Within rev-vdW-DF2, hexagonal S2W [P6_3/mmc] is found to have a computed width of the largest electronic gap close to EF of 0.974 eV and a computed occupied-unoccupied gap of 0.974 eV. Measurements on S2W (P63/mmc) find a band gap of 1.4 eV (bulk, indirect).
Within GGA-PBEsol, a (11-20)-oriented rhombohedral GeSe surface [R3m] (21.5 Å thick film) is found to have an ionization potential of 4.7 eV. In experiments on GeSe (orthorhombic (GeS-type, Pnma)), the ionisation energy is 5.47 eV (photoemission).
The (100) surface of ZrO2 [Pca21] (5.3 Å film) was studied in GGA-PBEsol, where its ionization potential equals 7.4 eV.
Within GGA-PBEsol, a (11-20)-oriented hexagonal AsPt surface [P6_3/mmc] (7.8 Å thick film) (remark: doubtful) is found to have an average DOS within approximately ±0.4 eV of the Fermi level of 0.374 states/eV per atom.
Within MS2, a two-dimensional structure of ReSSe3V (remark: doubtful) is found to have an ionization potential of 5.2 eV.
monoclinic N6Sc5Y [C2/m] was studied in PET-OMAD-S (machine-learned potential) (remark: without LO-TO splitting), where its maximum zone-center phonon frequency (no LO-TO splitting) equals 647 cm⁻¹.
Within DFT-LDA, a two-dimensional structure of Janus PtSSe [P3m1] (1L nanosheet) (remark: doubtful: it includes the strain energy of another functional's geometry) is found to have a heat of formation of -0.4 eV per atom.
a (100)-oriented tetragonal As3GaIn2 surface [I-4m2] (8.3 Å thick film) was studied in rev-vdW-DF2 (remark: doubtful: it includes the strain energy of another functional's geometry), where its surface formation energy equals 0.6 J/m2.
Within GGA-PBE, the (10-11) surface of Cu2Al3 [R-3m] (7.3 Å film) (remark: doubtful) is found to have an average DOS within approximately ±0.2 eV of the Fermi level of 0.259 states/eV per atom.
a (100)-oriented tetragonal GeMoSi surface [I4mm] (4.9 Å thick film) was studied in GGA-PBE, where its electron work function equals 4.8 eV.
Within AM05, orthorhombic Mo2Ti [Fmmm] is found to have an average DOS within approximately ±0.4 eV of the Fermi level of 0.962 states/eV per atom.
Within GGA-PBE, orthorhombic CoScSn [Fmmm] is found to have a heat of formation of -0.3 eV per atom.